We ran r2SCAN+rVV10 on In4Al3P6Sb (R3m) and found that its calculated smallest direct gap is 0.863 eV.
When wurtzite InP (P63mc) is calculated with DFT-LDA, the calculated smallest direct gap is 0.439 eV. Experimentally, InP (P63mc) has a band gap of 1.42 eV (nanostructure, 300 K, photoluminescence).
We ran HSE on SrCaSnPbTe4 (P2/m) (under uniaxial strain of +2% in the [010] direction) and found that its calculated smallest direct gap is 1.704 eV, its hole mass (harmonic mean over directions) is 0.317 m_e, its energy relative to the unstrained cell is 1.717 meV/atom and its uniaxial stress, positive in tension is 0.903 GPa.
We ran GAM on MgGeIn2Sb2O8 (Cm) and found that its calculated smallest direct gap is 1.987 eV.
When CsCuZnSe2 (Cmme) is calculated with GGA-PBEsol, the calculated smallest direct gap is 2.004 eV.
When MgPb3S3Se (R3m) (+3% equibiaxial strain in (0001)) is calculated with revPBE0, the calculated smallest direct gap is 1.710 eV and the median energy of the optical transitions is 4.429 eV.
When SrInAlSe4 (P4/nbm) is calculated with HSE, the calculated smallest direct gap is 2.811 eV.
We ran HSE on LaCuTiO4 (P4/nmm) (at a pressure of 9 GPa) and found that its calculated smallest direct gap is 3.441 eV.
When RbCuAg2Se2 (C2/m) is calculated with HISS+SOC, the calculated smallest direct gap is 3.162 eV and the hole mass (harmonic mean over directions) is 0.640 m_e.
We ran r2SCAN+rVV10 on Ba2Bi2O7 (C2/m) (-1.2% biaxial strain in the (010) plane) and found that its calculated smallest direct gap is 1.702 eV.
When AgSnGaF6 (P3) (-0.75% biaxial strain in the (0001) plane) is calculated with HSE, the calculated smallest direct gap is 5.321 eV.
We ran r2SCAN+D4 on As4Te3S3 (Cm) (+2.4% biaxial strain in the (001) plane) and found that its calculated smallest direct gap is 0.962 eV.
When C7H8N4Te (P21) (-2% biaxial strain in the (010) plane) is calculated with HISS, the calculated smallest direct gap is 2.643 eV.
When H3Se2 (P1) (at a pressure of 4 GPa) is calculated with HSE06+D3, the calculated smallest direct gap is 3.422 eV and the hole mass (harmonic mean over directions) is 0.816 m_e.
We ran DD-RSH-CAM on Sc2S2Se (Immm) (sheared by +1.5% between the [001] and [100] axes) and found that its calculated smallest direct gap is 2.840 eV.
We ran DD-PBE0 on C6N4 (Pm-3m) and found that its calculated smallest direct gap is 5.089 eV.
When rutile MgF2 (P42/mnm) (-2% biaxial strain in the (001) plane) is calculated with optB88-vdW, the calculated smallest direct gap is 6.951 eV. When unstrained MgF2 (P42/mnm) is measured, the band gap is 12.4 eV (reflectance).
When Pb3ZnSSe3 (Amm2) (at a pressure of 2 GPa) is calculated with HSE, the calculated smallest direct gap is 0.687 eV.
We ran BEEF-vdW on B-Ta2O5 and found that its calculated smallest direct gap is 3.419 eV. When Ta2O5 (Amm2) is measured, the band gap is 4.0 eV (powder, diffuse reflectance).
We ran mBEEF on TiPt2S5Se (Cm) (+1.5% strain along the [100] axis, no transverse cell relaxation) and found that its calculated smallest direct gap is 0.989 eV.
We ran DFT-LDA on B2S2O9 (C2) and found that its calculated smallest direct gap is 7.360 eV.
We ran HSE on SrMg5P4 (P-3m1) (sheared by +0.75% between the [11-20] and [0001] axes) and found that its calculated smallest direct gap is 2.652 eV, its energy relative to the unstrained cell is 0.138 meV/atom and its shear stress is 0.276 GPa.
When nitronium nitrate (N2O5) (P6_3/mmc) (at a pressure of 1 GPa) is calculated with GW (G0W0 from HSE06), the calculated smallest direct gap is 6.222 eV.
When In2Al3As3Sb2 (Imm2) (+1% biaxial strain in the (001) plane) is calculated with MS0, the calculated smallest direct gap is 0.743 eV.